First-principles data

- KCuF2 (space group R-3m): DFT-PBEsol calculated bandgap energy 2.42 eV
- ordered Zr2Ge0.5Si0.5 (space group I422, no. 97), (100) biaxial strain, ε = -4.5%: DFT-PBEsol min. optical phonon freq. at Γ (imag. as negative) 129.3 cm⁻¹
- Fe7NiN2 (space group I4/mmm, no. 139): DFT-HSE06 E_form -0.10 eV/atom
- Cu2Pt3 (space group P-3m1, no. 164), keeping the Cu2Al3 lattice: LAK near-Fermi-level density of states (DOS, window half-width ≈ 0.2 eV) 1.207 states/eV per atom
- Hf2SnS2Se4 (space group P3m1, no. 156), (0001) biaxial strain, ε = -3%: optB88-vdW (remark: doubtful: the gap is so narrow that the bands may be crossed or inverted) calculated bandgap energy 0.13 eV
- Pb3SnS4 (space group C2/m, no. 12), (001) biaxial strain, ε = +1.5%: optPBE-vdW calculated minimum direct band gap 0.390 eV
- Ba2PbO4 (space group Pbam): DFT-HSE06 min. optical phonon freq. at Γ (imag. as negative) 56.24 cm⁻¹
- BN (space group P-6m2, no. 187), uniaxially strained by +1.5% along [0001]: DFT-HSE06 calculated minimum direct band gap 5.858 eV; vs lab value: BN (hexagonal (h-BN), P63/mmc): smallest direct gap 6.4 eV (film, 300 K, photocurrent spectroscopy)
- GaSnSb (space group P-3m1): DFT-r2SCAN E_form -0.09 eV/atom
- ordered In0.4Ga0.6P0.4Sb0.6 (space group R3m, no. 160), keeping the In2Ga3P2As3 lattice: DFT-r2SCAN average nearest-neighbour interatomic distance 2.432 Å, mean distance between the antimony site and the 4 closest atoms 2.556 Å
- TlCdRhCl6 (space group P312, no. 149): DFT-PBEsol incompressibility 22 GPa
- ordered In0.2Ga0.6Al0.2Sb (space group R3m, no. 160), (0001) biaxial strain, ε = -1%: GAM (remark: without LO-TO splitting) highest Γ-point phonon frequency 298 cm⁻¹
- Ga2S2Te (space group I4_1md, no. 109), uniaxially strained by +3% along [100]: DFT-r2SCAN atomic volume 26.6 Å3/atom
- Hf2MoN (space group Immm, no. 71): DFT-r2SCAN density ρ 12.04 g cm⁻³, average nearest-neighbour interatomic distance 2.125 Å, lattice parameter a 3.280 Å, lattice constant b 3.998 Å, c lattice constant 9.820 Å, mean distance between the molybdenum site and the 2 closest atoms 1.999 Å
- 2H-SiC, uniaxially strained by +0.8% along [1-100]: B1WC calculated bandgap energy 3.18 eV; vs lab value: unstrained SiC (2H, P63mc): band gap 3.3 eV (indirect)
- Mg2BeN2 (space group I4/mmm, no. 139): TASK calculated minimum direct band gap 2.883 eV